First-principles data

Experimentally, AgInO2 (3-layer polytype, R-3m) at ambient pressure has a smallest direct gap of 3.0 eV (powder, diffuse reflectance). According to DFT-LDA, 3R-AgInO2 (at 10 GPa) has a computed smallest direct gap of 1.188 eV.

When Si (Fd-3m) is measured, the longitudinal speed of sound is 9.04 km/s, the transverse speed of sound is 5.41 km/s and the Debye temperature is 649 K (0 K, from elastic constants). According to PET-OMAD-S (machine-learned potential), Si has a longitudinal speed of sound in a polycrystal of 8.176 km/s, a transverse speed of sound in a polycrystal of 4.671 km/s and an elastic Debye temperature of 568.8 K.

According to DFT (PBEsol), half-Heusler TiPtGe (F-43m) (at 12 GPa) (remark: without LO-TO splitting) has a highest zone-center phonon frequency of 280 cm-1.

In the lab, unstrained SnO2 (tetragonal, P42/mnm) shows a band gap of 3.6 eV. At the HSE06@PBE level, rutile SnO2 (+1% uniaxial strain along [001]) shows a computed smallest direct gap of 2.652 eV.